Formula, Space group, System, experimental value, Functional, Calculated band gap E_g [eV]
Ga2AlAs3, Cm, -, -, HSE06@PBE, 1.51
chalcopyrite ZGP, I-42d, -, band gap = 2.2 eV, LDA, 1.09
diamond-cubic Ge, Fd-3m, "(111) surface, 10.0 Å film, hydrogen-capped", -, GGA-PBEsol, 0.28
1T-SnSSe, -, "two-dimensional crystal, 2 monolayers", "SnSSe (alloy, P-3m1): band gap = 1.59 eV (nanostructure, diffuse reflectance)", HSE, 1.49